Computed values

[PBEsol] Hg3S2Te (Cc), (010) surface, 6.5 Å thin film: calculated smallest direct gap = 0.928 eV
[HSE06] Tl5InS4 (C2/m), two-dimensional (2D) nanosheet, 2L: calculated smallest direct gap = 1.532 eV
[HSE06] Ag2ZnSiS4 (Pmn21), (010) surface, 13.8 Å film: calculated smallest direct gap = 2.696 eV; vs experiment: bulk Ag2ZnSiS4 (Pc): optical gap = 3.28 eV
[PBEsol] Ag3AsSe4 (Pmn21), (100) surface, 8.0 Å thin film: calculated smallest direct gap = 1.170 eV
[optB88-vdW] Ti2Pd2GaBi (I-42d): calculated smallest direct gap = 0.492 eV
[HSE06+D3] MoSSe (Pnnm), sheet, 3 layers: calculated smallest direct gap = 2.030 eV
[rev-vdW-DF2] Ga4Se3S (Cm), sheet, 2 layers: calculated smallest direct gap = 1.528 eV
[GW (G0W0 from PBEsol)] B2NP (Pmn21), (100) surface, 4.3 Å film: calculated smallest direct gap = 2.358 eV
[HSE06+D3(BJ)] TaMo3ReS10 (Cm): calculated smallest direct gap = 0.972 eV, hole mass (harmonic mean over directions) = 1.194 m_e
[HSE06] ordered Hf0.5Zr0.5O2 (I41/amd), (110) surface, 3.6 Å thin film: calculated smallest direct gap = 5.134 eV
[PBEsol] anatase hafnium dioxide, (110) surface, 4.2 Å thin film: calculated smallest direct gap = 2.887 eV; vs experiment: bulk HfO2 (monoclinic, P21/c): smallest direct gap = 5.61 eV (powder, 300 K, diffuse reflectance)
[r2SCAN] stannite Cu2CdSiTe4 (I-42m), (100) surface, 15.2 Å thin film: calculated smallest direct gap = 0.896 eV
[r2SCAN] BaCaZnP2 (Cmc21): calculated smallest direct gap = 1.026 eV
[HISS+SOC] SnPtO4 (I41md), (110) surface, 11.6 Å thin film: calculated smallest direct gap = 2.834 eV
[HISS+SOC] Sr2SbBr (I41/amd), (101) surface, 11.6 Å thin film: calculated smallest direct gap = 1.945 eV
[HSE06] CsNa2CuS2 (I4/mmm), (100) surface, 9.9 Å film: calculated smallest direct gap = 2.506 eV
[HSE06+D3] scandium sesquiselenide (Sc2Se3) (P-3m1), two-dimensional (2D) nanosheet, 1 layer thick: calculated smallest direct gap = 3.016 eV; vs experiment: bulk Sc2Se3 (Fddd): band gap = 2.13 eV
[HSE06] AuAsTe (C2/m), (001) surface, 13.1 Å film (remark: doubtful): calculated smallest direct gap = 1.204 eV
[HSE06] In2S3 (R-3c): calculated smallest direct gap = 1.685 eV; vs experiment: In2S3 (β, tetragonal, spinel type, I41/amd): smallest direct gap = 2.03 eV
[r2SCAN] RhTaO4 (P2/c), (001) surface, 7.7 Å thin film: calculated smallest direct gap = 0.781 eV
[HSE06] calcium metavanadate (CaV2O6) (C2/c), (010) surface, 9.8 Å thin film: calculated smallest direct gap = 4.837 eV
[HSE06] InBiSe2 (R-3m), (10-10) surface, 6.1 Å film: calculated smallest direct gap = 1.064 eV
[PBEsol] AcTlSe2 (R-3m), (11-20) surface, 6.8 Å film: calculated smallest direct gap = 0.766 eV
[HSE06] NaRhSe2 (R-3m): calculated smallest direct gap = 1.839 eV
[HSE06] AcHO2 (P21), (100) surface, 17.0 Å thin film: calculated smallest direct gap = 4.593 eV
[HISS] RbMgBi (P4/nmm), (100) surface, 9.9 Å film: calculated smallest direct gap = 1.130 eV
[sX-LDA] In2GaNSb2 (P3m1), (11-20) surface, 4.1 Å thin film: calculated smallest direct gap = 1.750 eV
[HSE06] BaZrO3 (R-3c): calculated smallest direct gap = 4.737 eV; vs experiment: BaZrO3 (cubic perovskite, Pm-3m): smallest direct gap = 4.89 eV (UV-visible transmittance)
[r2SCAN] SrBeSbH (P3m1), (11-20) surface, 8.4 Å film: calculated smallest direct gap = 1.747 eV
[HSE03] Pb2CdSn2S5 (R-3m), (11-20) surface, 8.1 Å thin film: calculated smallest direct gap = 1.778 eV
[PBEsol] lanthanum lutetium oxide (LaLuO3) (P63/mmc): calculated smallest direct gap = 3.175 eV; vs experiment: LaLuO3 (Pnma): optical gap = 5.6 eV (at an unstated temperature, on a single crystal)
[HSE06+D3] HgHI (P1): calculated smallest direct gap = 2.412 eV